DFT results

r2SCAN+rVV10 run on Pca2₁ Hf0.5Zr0.5O2, (101) film at 0% biaxial strain, one quasi-random Hf16Zr16O64 cell (remark: not checked against measurements) finished: lattice constant a = 5.250 angstrom, unit-cell dimension along the b axis = 5.040 angstrom, unit-cell parameter c = 5.063 angstrom
LDA run on wurtzite GaN with Lu on 33.3% of the cation sites, (0001) film at 0% biaxial strain, one quasi-random Ga32Lu16N48 cell (remark: not checked against measurements) finished: lattice constant a = 3.327 angstrom, unit-cell parameter c = 5.216 angstrom
r2SCAN run on CaIr2Ge2 (space group I4/mmm) finished: a = 4.160 angstrom, c-axis length = 10.359 angstrom
r2SCAN run on La5Pb3P (space group P63/mcm) finished: a = 9.648 angstrom, c-axis length = 7.358 angstrom
HSE06 run on Pca2_1 Hf0.5Zr0.5O2:(Al,Y) with 6.25% Al and 6.25% Y on the cation sublattice and 3.12% charge-compensating V_O on the O sublattice, stress-free, one quasi-random Hf14Zr14Al2Y2O62 cell (remark: not checked against measurements) finished: lattice constant a = 5.239 angstrom, unit-cell dimension along the b axis = 5.055 angstrom, unit-cell parameter c = 5.071 angstrom
HSE06 run on polar o-HfO2 co-doped on the cation sublattice with Lu (3.12%) and Ta (3.12%), stress-free, one quasi-random Hf30LuTaO64 cell (remark: not checked against measurements) finished: lattice constant a = 5.248 angstrom, unit-cell dimension along the b axis = 5.036 angstrom, unit-cell parameter c = 5.065 angstrom
r2SCAN run on Pca2₁ HfO2, (111) film at -2% biaxial strain (remark: not checked against measurements) finished: lattice constant a = 5.198 angstrom, unit-cell dimension along the b axis = 4.994 angstrom, unit-cell parameter c = 5.027 angstrom
LDA run on rock-salt phase of GaN containing 12.5 at.% Be (cation basis) with a compensating N-site vacancy fraction of 4.17%, stress-free, one quasi-random Ga42Be6N46 cell (remark: not checked against measurements) finished: lattice constant a = 4.195 angstrom
PBEsol run on Mg-substituted rutile TiO2 (8-f.u. supercell, 1 Mg_Ti, 1 oxygen vacancy), lowest arrangement found, (110) film clamped to the lattice of SnO2, space group P1, the ideal rutile cell's axes a ≤ b (remark: not checked against measurements; for one orientation of the dopants) finished: a = 4.595 angstrom, length of lattice vector b = 4.605 angstrom, c-axis length = 3.212 angstrom, V per formula unit = 33.94 Å3, largest deviation of α, β or γ from 90° = 2.6 deg
PBEsol run on (Bi + Ta)-doped rutile TiO2 (8-f.u. cell, Ti sites substituted with 1 Bi and 1 Ta), lowest arrangement found, stress-free, space group Cm, the ideal rutile cell's axes a ≤ b (remark: not checked against measurements) finished: a = 4.776 angstrom, length of lattice vector b = 4.776 angstrom, c-axis length = 3.039 angstrom, V per formula unit = 34.59 Å3, largest deviation of α, β or γ from 90° = 4.0 deg
r2SCAN+rVV10 run on anatase TiO2 co-doped with 2 Y on Ti and 2 Cl on O sites per 8 formula units, lowest arrangement found, stress-free, space group P-1, the ideal anatase cell's axes a ≤ b (remark: not checked against measurements; functionals give different forms of the anatase cell) finished: a = 3.850 angstrom, length of lattice vector b = 3.935 angstrom, c-axis length = 10.654 angstrom, V per formula unit = 39.85 Å3, largest deviation of α, β or γ from 90° = 6.5 deg
RPBE run on L12 NbZn3 (space group Pm-3m) finished: a = 3.975 angstrom; vs expt.: a = 3.932 Å (Cu3Au type)
LDA run on Nd-doped polar orthorhombic HfO2 (Pca2₁) with Nd on 6.25% of cation sites and charge-compensating vacancies on 1.56% of O sites, (111) film at -2% biaxial strain, one quasi-random Hf30Nd2O63 cell (remark: not checked against measurements) finished: lattice constant a = 5.159 angstrom, unit-cell dimension along the b axis = 4.977 angstrom, unit-cell parameter c = 5.026 angstrom
r2SCAN+rVV10 run on layered hexagonal (held flat) GaN with Sc on 58.3% of the cation sites, stress-free, one quasi-random Sc28Ga20N48 cell finished: lattice constant a = 3.553 angstrom, unit-cell parameter c = 4.499 angstrom
LDA run on rock-salt MgO with 3 Be for Mg in 16 formula units, lowest arrangement found, stress-free, space group Cm, pseudocubic axes a ≤ b ≤ c (remark: not checked against measurements) finished: a = 4.137 angstrom, length of lattice vector b = 4.140 angstrom, c-axis length = 4.140 angstrom, V per formula unit = 17.73 Å3, largest deviation of α, β or γ from 90° = 0.5 deg
LDA run on layered h-Al0.67Sc0.33N (constrained flat) doped with 2.08 cat.% Be and with O on 2.08% of the anion sites, stress-free, one quasi-random Al31Sc16BeN47O cell (remark: not checked against measurements) finished: lattice constant a = 3.400 angstrom, unit-cell parameter c = 4.235 angstrom
r2SCAN run on Li4RhH4 (space group I4/m) finished: a = 6.249 angstrom, c-axis length = 4.076 angstrom; vs expt.: a = 6.338, c = 4.113 Å (diffraction)
LDA run on wurtzite AlN with Hf on 4.17% of the cation sites and C on 4.17% of the anion sites, stress-free, one quasi-random Al46Hf2C2N46 cell (remark: not checked against measurements) finished: lattice constant a = 3.124 angstrom, unit-cell parameter c = 4.926 angstrom
LDA run on polar orthorhombic (Pca21) HfO2 with Ti on 6.25% of the cation sites, (001) film at -1% biaxial strain, one quasi-random Hf30Ti2O64 cell (remark: not checked against measurements) finished: lattice constant a = 5.118 angstrom, unit-cell dimension along the b axis = 4.908 angstrom, unit-cell parameter c = 5.016 angstrom
LDA run on (Li, Nb)-codoped w-GaN with Li on 8.33% and Nb on 8.33% of cation sites, stress-free, one quasi-random Ga40Li4Nb4N48 cell (remark: not checked against measurements) finished: lattice constant a = 3.192 angstrom, unit-cell parameter c = 5.128 angstrom
PBEsol run on NiTe (space group R-3m) (remark: without dispersion, so weakly bound layers or chains may lie too far apart) finished: unit-cell parameter a referred to hexagonal axes = 3.790 angstrom, c-axis length of the hexagonal unit cell = 19.644 angstrom
r2SCAN+rVV10 run on polar orthorhombic (space group No. 29) Hf0.5Zr0.5O2 with Si on 6.25% of cation sites and uncompensated V_O on 1.56% of the O sublattice, stress-free, one quasi-random Hf15Zr15Si2O63 cell (remark: not checked against measurements) finished: lattice constant a = 5.272 angstrom, unit-cell dimension along the b axis = 5.021 angstrom, unit-cell parameter c = 5.044 angstrom
LDA run on Lu-doped polar orthorhombic ZrO2 (Pca2₁) with Lu on 6.25% of cation sites and charge-compensating vacancies on 1.56% of O sites, (111) film at +2% biaxial strain, one quasi-random Zr30Lu2O63 cell (remark: not checked against measurements) finished: lattice constant a = 5.250 angstrom, unit-cell dimension along the b axis = 5.065 angstrom, unit-cell parameter c = 5.088 angstrom
PBEsol run on LiMgPdSb (space group F-43m) (remark: the lattice has imaginary phonons at 295 K in one or more functionals) finished: a = 6.471 angstrom